Computed values

tetragonal HfTa<sub>2</sub>Nb<sub>2</sub>N<sub>5</sub> in I4/mmm, tetragonal was studied in PET-OMAD-S (machine-learned potential), where its Voigt–Reuss–Hill shear modulus equals 133.8 GPa, its E<sub>Hill</sub> equals 348.8 GPa, its elastic modulus C<sub>11</sub> equals 488.2 GPa, its elastic modulus C<sub>12</sub> equals 318.4 GPa, its elastic modulus C<sub>13</sub> equals 118.9 GPa and its elastic modulus C<sub>33</sub> equals 577.6 GPa.
NbAs in I41md was studied in PBE+D3(BJ)-ATM, where its Voigt–Reuss–Hill shear modulus equals 90.85 GPa, its E<sub>Hill</sub> equals 232.2 GPa, its elastic modulus C<sub>11</sub> equals 288.8 GPa, its elastic modulus C<sub>12</sub> equals 155.9 GPa, its elastic modulus C<sub>13</sub> equals 114.6 GPa and its elastic modulus C<sub>33</sub> equals 240.3 GPa.
Within MACE-MPA-0 (machine-learned potential), tetragonal Li<sub>5</sub>AgO<sub>2</sub>S in P4/mmm, tetragonal is found to have a Voigt–Reuss–Hill shear modulus of 31.64 GPa, an E<sub>Hill</sub> of 79.82 GPa, an elastic modulus C<sub>11</sub> of 95.11 GPa, an elastic modulus C<sub>12</sub> of 17.98 GPa, an elastic modulus C<sub>13</sub> of 42.35 GPa and an elastic modulus C<sub>33</sub> of 119.4 GPa.
In2SeS in P3m1 was studied in PBE+D3(BJ), where its Voigt–Reuss–Hill shear modulus equals 16.49 GPa, its E<sub>Hill</sub> equals 41.76 GPa, its elastic modulus C<sub>11</sub> equals 70.11 GPa, its elastic modulus C<sub>12</sub> equals 24.61 GPa and its elastic modulus C<sub>13</sub> equals 14.51 GPa.
tetragonal BAlP<sub>2</sub> in P-4m2, tetragonal was studied in PET-MAD-S 1.6 (machine-learned potential), where its Voigt–Reuss–Hill shear modulus equals 77.60 GPa, its E<sub>Hill</sub> equals 185.8 GPa, its elastic modulus C<sub>11</sub> equals 205.1 GPa, its elastic modulus C<sub>12</sub> equals 21.98 GPa, its elastic modulus C<sub>13</sub> equals 60.40 GPa and its elastic modulus C<sub>33</sub> equals 233.8 GPa.
cubic RbPbI3 in Pm-3m was studied in PET-OMAD-S (machine-learned potential), where its Voigt–Reuss–Hill shear modulus equals 6.50 GPa, its E<sub>Hill</sub> equals 17.25 GPa, its elastic modulus C<sub>11</sub> equals 42.77 GPa, its elastic modulus C<sub>12</sub> equals 3.54 GPa, its elastic modulus C<sub>44</sub> equals 2.41 GPa and its Poisson's ratio (Hill) equals 0.327.
Within PET-OMat-S (machine-learned potential), tetragonal IrNi in P4/mmm, tetragonal is found to have a Voigt–Reuss–Hill shear modulus of 124.1 GPa, an E<sub>Hill</sub> of 322.2 GPa, an elastic modulus C<sub>11</sub> of 439.9 GPa, an elastic modulus C<sub>12</sub> of 176.4 GPa, an elastic modulus C<sub>13</sub> of 213.8 GPa and an elastic modulus C<sub>33</sub> of 319.9 GPa.
Within MACE-MPA-0 (machine-learned potential), LaB12Sn in P4/mmm is found to have a Voigt–Reuss–Hill shear modulus of 76.32 GPa, an E<sub>Hill</sub> of 200.9 GPa, an elastic modulus C<sub>11</sub> of 351.4 GPa, an elastic modulus C<sub>12</sub> of 90.31 GPa, an elastic modulus C<sub>13</sub> of 92.82 GPa and an elastic modulus C<sub>33</sub> of 384.4 GPa.
RuCoGa2 in Fm-3m was studied in PET-OMAD-S (machine-learned potential), where its Voigt–Reuss–Hill shear modulus equals 84.64 GPa, its E<sub>Hill</sub> equals 222.3 GPa, its elastic modulus C<sub>11</sub> equals 289.4 GPa, its elastic modulus C<sub>12</sub> equals 152.5 GPa, its elastic modulus C<sub>44</sub> equals 97.51 GPa and its Poisson's ratio (Hill) equals 0.313.
Within MACE-MPA-0+D3(BJ) (machine-learned potential), tetragonal zirconium germanate in I-4m2, tetragonal is found to have a Voigt–Reuss–Hill shear modulus of 53.58 GPa, an E<sub>Hill</sub> of 145.5 GPa, an elastic modulus C<sub>11</sub> of 268.6 GPa, an elastic modulus C<sub>12</sub> of 111.6 GPa, an elastic modulus C<sub>13</sub> of 135.2 GPa and an elastic modulus C<sub>33</sub> of 238.9 GPa.
Within r2SCAN, trigonal Te in P3221 is found to have a Voigt–Reuss–Hill shear modulus of 11.45 GPa, an E<sub>Hill</sub> of 27.84 GPa, an elastic modulus C<sub>11</sub> of 20.76 GPa, an elastic modulus C<sub>12</sub> of 5.35 GPa and an elastic modulus C<sub>13</sub> of 16.80 GPa. When it is measured, the shear modulus is 16.7 GPa (polycrystal, 298 K), the Young's modulus is 41 GPa, the C11 is 33 GPa (single crystal), the C12 is 8.6 GPa (trigonal, single crystal, constant electric field) and the C13 is 25 GPa (single crystal, 295 K, sound velocity).
trigonal selenium in P3<sub>2</sub>21, trigonal was studied in PBEsol (remark: doubtful: it relaxed to a cell whose proportions differ from the given one's by over 8%), where its Voigt–Reuss–Hill shear modulus equals 19.46 GPa, its E<sub>Hill</sub> equals 47.67 GPa, its elastic modulus C<sub>11</sub> equals 36.61 GPa, its elastic modulus C<sub>12</sub> equals 10.31 GPa and its elastic modulus C<sub>13</sub> equals 28.93 GPa. Experiment gives it a shear modulus of 6.6 GPa (trigonal gray, polycrystal), a Young's modulus of 24 GPa, a C11 of 18.7 GPa (hexagonal, single crystal, 300 K), a C12 of 7.1 GPa (hexagonal, single crystal, 300 K) and a C13 of 25.2 GPa (trigonal, single crystal, 298 K).
indium nitride was studied in PBEsol, where its Voigt–Reuss–Hill shear modulus equals 54.12 GPa, its E<sub>Hill</sub> equals 143.2 GPa, its elastic modulus C<sub>11</sub> equals 214.5 GPa, its elastic modulus C<sub>12</sub> equals 106.2 GPa, its elastic modulus C<sub>13</sub> equals 88.01 GPa and its elastic modulus C<sub>33</sub> equals 222.7 GPa. When it is measured, the C12 is 104 GPa (wurtzite, 300 K). When InN (P63mc) is measured, the C11 is 225 GPa (film, grazing-incidence inelastic x-ray scattering), the C13 is 108 GPa (film, grazing-incidence inelastic x-ray scattering) and the C33 is 265 GPa (film, grazing-incidence inelastic x-ray scattering).
trigonal HfSiC<sub>2</sub> in P3m1, trigonal was studied in SevenNet-0 (machine-learned potential), where its Voigt–Reuss–Hill shear modulus equals 61.03 GPa, its E<sub>Hill</sub> equals 165.8 GPa, its elastic modulus C<sub>11</sub> equals 307.4 GPa, its elastic modulus C<sub>12</sub> equals 139.0 GPa, its elastic modulus C<sub>13</sub> equals 136.2 GPa and its elastic modulus C<sub>33</sub> equals 312.5 GPa.
Within PET-MAD-S 1.6+D3(BJ) (machine-learned potential), trigonal GeSSe in P3m1, trigonal is found to have a Voigt–Reuss–Hill shear modulus of 19.74 GPa, an E<sub>Hill</sub> of 50.85 GPa, an elastic modulus C<sub>11</sub> of 128.6 GPa, an elastic modulus C<sub>12</sub> of 56.28 GPa, an elastic modulus C<sub>13</sub> of 12.01 GPa and an elastic modulus C<sub>33</sub> of 34.44 GPa.
Within optB88-vdW, Janus SnSSe is found to have a Voigt–Reuss–Hill shear modulus of 19.14 GPa, an E<sub>Hill</sub> of 48.38 GPa, an elastic modulus C<sub>11</sub> of 102.6 GPa, an elastic modulus C<sub>12</sub> of 29.07 GPa and an elastic modulus C<sub>13</sub> of 17.76 GPa.